Simulation summary

| Crystal | Symmetry | Functional | Remark | Heat of formation [eV atom⁻¹] | measured |
|---|---|---|---|---|---|
| K2Ti4Mn2O13 | C2/m | PBE+U | - | -2.9 | - |
| BeAl2P2S | P-6m2 | DFT-PBE | - | -0.3 | - |
| In5P4As | R3m | DFT-r2SCAN | - | -0.4 | - |
| La2ScAlO6 | P4/mbm | SevenNet-l3i5 (machine-learned potential) | - | -3.4 | - |
| CoCu2 | Fm-3m | SevenNet-0 (machine-learned potential) | - | 0.6 | - |
| MAX-phase Hf2AlC | - | DFT-PBEsol | - | -0.7 | - |
| Ca3VS4 | Pm-3m | DFT-PBEsol | - | -1.7 | - |
| HfZr2TiO8 | P-4m2 | MACE-MPA-0 (machine-learned potential) | - | -3.4 | - |
| Ga3P2Sb | P3m1 | DFT-r2SCAN | - | -0.3 | - |
| cesium cadmium chloride | R-3m | DFT-PBEsol | - | -1.5 | CsCdCl3 (6-layer polytype, P63/mmc): formation enthalpy = -873 kJ/mol (powder, 298.1 K, solution calorimetry) |
| Ga2AlN2Sb | P3m1 | r2SCAN+rVV10 | - | -0.5 | - |
| niobium pentoxide | C2/m | SevenNet-l3i5 (machine-learned potential) | - | -2.5 | Nb2O5 (phase not stated): formation enthalpy = -1940 kJ/mol, or -2.87 eV/atom (298 K) |
| Ge4Se3S | Pm-3m | rSCAN | - | -0.1 | - |
| rock-salt LaTe | Fm-3m | DFT-PBEsol | - | -1.6 | formation enthalpy = -279.2 kJ/mol (298 K, Knudsen effusion mass spectrometry) |
| Cu4SnBi10 | R3m | DFT-PBE | doubtful: the cell's symmetry or starting geometry may have kept it from a lower structure | 0.3 | - |
| MgZn3S4 | Pmc21 | DFT-PBEsol | - | -1.0 | - |
| TaAgO3 | Pm-3m | MACE-MPA-0 (machine-learned potential) | - | 0.2 | - |
| CdHgSTe | P4/mmm | MACE-MPA-0 (machine-learned potential) | - | -0.2 | - |
| P2TaNbO8 | I-4m2 | DFT (LDA) | - | -2.3 | - |
| Ti2PtCu | P4/mmm | SCAN | doubtful: it includes the strain energy of another functional's geometry | -0.6 | - |
| Ni2GeSi | P21 | BLYP | doubtful: it includes the strain energy of another functional's geometry | 0.0 | - |
| TiSeN2S | I-4m2 | DFT-PBEsol | - | -0.1 | - |
| ZrGa8 | I4/mmm | AM05 | doubtful: it includes the strain energy of another functional's geometry | -0.1 | - |
| LiPt2In3 | R3m | PET-OMat-S (machine-learned potential) | - | -0.5 | - |